{"compound": "TiTaNbRu₃", "space_group": "P4mm", "method": "DFT-PBEsol", "electronic density of states near the Fermi level (within about 0.4 eV) [states/eV per atom]": 0.760}
{"compound": "Zr₃Ga₃Al", "space_group": "C2/m", "method": "PET-MAD-S 1.6 (machine-learned potential)", "volume per atom [Å^3/atom]": 18.6}
{"compound": "Nb₅Te₄", "space_group": "I4/m", "system": "N(Te) defect, sublattice concentration 1/12", "method": "rev-vdW-DF2", "electronic density of states near the Fermi level (within about 0.4 eV) [states/eV per atom]": 0.591}
{"compound": "Cs₂MgCl₄", "space_group": "I4/mmm", "method": "DFT-HSE06", "volume per atom [Å^3/atom]": 31.9, "expt.": "Cs2MgCl4 (Pnma): volume = 34.72 Å³/atom (diffraction)"}
{"compound": "Ag₄SnSb(110) surface", "space_group": "P4/mmm", "system": "10.5-Å-thick slab", "method": "r2SCAN+D3(BJ)", "γ_surf [J m-2]": 0.64}
{"compound": "2H delafossite silver aluminum oxide(101̄0) surface", "system": "7.5-Å-thick slab", "method": "HISS", "valence band maximum below the vacuum level [eV]": 6.22}
{"compound": "V4AlSe8", "space_group": "F-43m", "system": "(001) surface, 10.1 Å film", "method": "DFT-r2SCAN", "avg. NN distance rNN [Å]": 2.411, "vertical distance between the film's topmost and bottommost nuclei [Å]": 8.191, "closest atom–atom distance [Å]": 2.332}
{"compound": "Ga₂AlSb₃(100) surface", "space_group": "Cmc2₁", "system": "13.0-Å-thick slab", "method": "DFT-HSE06", "calculated band gap [eV]": 1.43}
{"compound": "rock-salt ScN", "space_group": "Fm-3m", "system": "La substituting for Sc, 1 in 16", "method": "r2SCAN+D3(BJ)-ATM", "substitutional energy [eV]": 3.71}
{"compound": "RhPtPdSn", "space_group": "Pmmm", "system": "neutral Pt vacancy, 32-atom cell, from the pure elements", "method": "r2SCAN+SOC", "remark": "doubtful: it includes the strain energy of another functional's geometry", "energy of formation [eV]": 1.26}
{"compound": "HMnOCl", "space_group": "Cmc2₁", "system": "Fe(Mn) defect, sublattice concentration 1/8", "method": "r2SCAN+rVV10", "remark": "doubtful: it includes the strain energy of another functional's geometry", "substitutional energy [eV]": 1.63}
{"compound": "CrTaF6", "space_group": "P4/mmm", "method": "DFT (LDA)", "calculated band gap [eV]": 0.00}
{"compound": "Ti2WCu", "space_group": "P4/mmm", "system": "(110) surface, 4.5 Å film", "method": "PET-OMAD-S (machine-learned potential)", "γ_surf [J m-2]": 2.15}
{"compound": "Ti₅C₃P₂", "space_group": "R3̄m", "method": "DFT-HSE06", "electronic density of states near the Fermi level (within about 0.4 eV) [states/eV per atom]": 0.321}
{"compound": "PbSnSTe(010) surface", "space_group": "Cm", "system": "6.4-Å-thick slab", "method": "DFT-PBEsol", "EA [eV]": 4.02}
{"compound": "VNi", "space_group": "Pnma", "system": "Co substituting for Ni (11-fold site), 1 in 16", "method": "DFT-HSE06", "substitutional energy [eV]": 0.41}